Task: estimate the MACE-MPA-0 (machine-learned potential) result for antiperovskite tetramanganese nitride (Pm-3m) (at 6 GPa).
Answer: cell volume per atom 10.1 Å³ per atom
Experiment gives Mn4N (Pm-3m) at ambient pressure a volume of 11.57 Å³/atom (diffraction).

Task: estimate the TM result for Ti₂AlC (R-3m).
Answer: cell volume per atom 13.8 Å³ per atom

Task: estimate the GGA-PBEsol result for CdZnSeTe (R3m) (biaxial ε∥ = +0.8%, (10-10) plane).
Answer: cell volume per atom 28.3 Å³ per atom

Q: What does rigid-ion Morse (force field) give for Sn₃GeO₈ (P-4m2)?
A: The cell volume per atom is 12.5 Å³ per atom.

Q: What does AM05 give for Zr₂AuGa (P4/mmm)?
A: The cell volume per atom is 18.5 Å³ per atom.

Task: estimate the PET-OMat-S (machine-learned potential) result for CsRb₃Sr₂Ca₂As₄ (Fmm2).
Answer: cell volume per atom 38.7 Å³ per atom

Q: What does PET-OMat-S (machine-learned potential) give for La₂Pd₂ZnHgGa₄ (C222)?
A: The cell volume per atom is 20.8 Å³ per atom.

Q: What does r2SCAN meta-GGA give for orthorhombic VIr?
A: The cell volume per atom is 13.6 Å³ per atom.
In experiments on it, the volume is 13.67 Å³/atom (diffraction).

Q: What does GGA-PBEsol give for CsKSeS (P3m1)?
A: The cell volume per atom is 36.5 Å³ per atom.

Task: estimate the AM05 result for Rb2PdCl4 (P4/mmm).
Answer: cell volume per atom 31.7 Å³ per atom

Task: estimate the GGA-PBEsol result for In3AlPAs3 (R3m) (+3% uniaxial strain along [1-100]).
Answer: cell volume per atom 26.4 Å³ per atom

Q: What does r2SCAN meta-GGA give for InGaPSb (P3m1) (biaxial ε∥ = -2%, (0001) plane)?
A: The cell volume per atom is 26.6 Å³ per atom.

Task: estimate the GGA-PBEsol result for Ca4MgTe4S (Immm).
Answer: cell volume per atom 28.5 Å³ per atom

Task: estimate the BEEF-vdW result for FePb₂ (P4₂/mnm) (remark: not the ground state; doubtful).
Answer: cell volume per atom 26.3 Å³ per atom

Q: What does SevenNet-l3i5 (machine-learned potential) give for RbCa₂TaO₅ (Immm)?
A: The cell volume per atom is 15.1 Å³ per atom.

Q: What does HSE03 give for Cu₃AsTe₂Se₂ (C2)?
A: The cell volume per atom is 24.1 Å³ per atom.